Simulation summary

compound, symmetry, system, functional, remark, result, observed
Pt2Ni2CuRu3, I4mm, -, r2SCAN-L, -, calculated band gap E_g 0.00 eV, -
Ag5Cu4, Fmmm, -, PBEsol, -, volume 14.3 Å^3/atom, -
Fe4ZnGa, C2/m, "(110) surface, 14.0 Å film", HISS, -, electron work function 3.76 eV, -
FeGa3, P42/mnm, "point defect N_Ga (3-fold site), on 1 of 24 sublattice sites", mBEEF, doubtful: it includes the strain energy of another functional's geometry, substitution energy 3.16 eV, -
AcCoOsO6, P312, -, HSE06, -, largest single-site spin moment (m_max) 1.414 Bohr magnetons, -
Hf3S4Te2, P3m1, "point defect Ta_Hf (site 2 of 3), on 1 of 12 sublattice sites", LDA, doubtful: it includes the strain energy of another functional's geometry, substitution energy 2.13 eV, -
NbO, Pm-3m, -, r2SCAN, -, volume 12.5 Å^3/atom, volume 12.44 Å³/atom (diffraction)
Sn2PtSe6, P-31m, -, r2SCAN+rVV10, -, C33 25.01 GPa; C44 6.66 GPa; polycrystalline Poisson's ratio ν (Hill average) 0.257, -
Y3Pd2Sn3, P-62m, "(10-10) facet, film 19.6 angstroms in thickness", r2SCAN, -, surface energy γ 1.33 J/m², -
SrPtCuGa2, Cmme, "Al substituting for Ga (5-fold site), 1 in 12", r2SCAN, -, average DOS within approximately ±0.4 eV of the Fermi level 0.436 states/eV per atom, -
AuIn2, Fm-3m, "Ti substituting for In, 25% Ti", HSE06, -, average DOS within approximately ±0.4 eV of the Fermi level 0.386 states/eV per atom, -
NbFe3Ga2, P-3m1, "(10-10) facet, film 7.1 angstroms in thickness", r2SCAN, doubtful, surface energy γ 1.79 J/m², -